DFT results

Formula; Symmetry; System; experimental value; Functional; Mean atomic volume [Å3/atom]
Ga₄In₄SSe₇; P3m1, No. 156; -; -; PET-OMAD-S+D3(BJ) (machine-learned potential); 24.7
TiSn₂S₅Se; P3m1, No. 156; -; -; rev-vdW-DF2; 22.2
TiCo2Al; P4/mmm; -; -; SevenNet-l3i5 (machine-learned potential); 12.5
CaH₂GeO₄; I4̄2d, No. 122; at 6 GPa; -; PET-OMAD-S (machine-learned potential); 9.6
Rb₅Cl₄I; P4/mmm, No. 123; at 1 GPa; -; MACE-MPA-0 (machine-learned potential); 36.4
Re₂O₄Cl₅; P1, No. 1; -0.75% biaxial strain in the (001) plane; unstrained Re2O4Cl5 (P1): volume 22.82 Å³/atom (diffraction); rev-vdW-DF2; 21.6
ZnLa₆GeC₂; P4/mmm, No. 123; -; -; SevenNet-l3i5 (machine-learned potential); 28.0
Ge₂SSe; Pmn2₁, No. 31; -; -; r2SCAN+rVV10; 22.5
LiScF₄ (lithium scandium tetrafluoride); Cmmm, No. 65; at 1 GPa; -; PET-OMat-S (machine-learned potential); 11.9
InNaS₂; R3̄m, No. 166; -; volume 20.76 Å³/atom (diffraction); DFT-PBE; 21.5
Ba₂PCl; R3̄m, No. 166; -1.5% biaxial strain in the (10-10) plane; unstrained Ba2PCl (R-3m): volume 35.15 Å³/atom (diffraction); SevenNet-l3i5 (machine-learned potential); 35.1
W3Mo5N8; C2/m; +2% uniaxial strain along [001]; -; DFT-PBEsol; 9.9